DFT results

r2SCAN+rVV10 run on Y2SiTe in R-3m, no. 166, (10-14) facet finished: workfunction = 4.00 eV
DFT-r2SCAN run on fcc Rh, (110) facet finished: workfunction = 4.49 eV [experimental value: work function 4.8 eV ((110) face)]
DFT-r2SCAN run on La2Ni2Cd3 in Cmmm, (061) surface, no spin finished: workfunction = 3.02 eV
DFT-r2SCAN run on FeCoB in Fmmm, no. 69, (131) facet finished: workfunction = 4.94 eV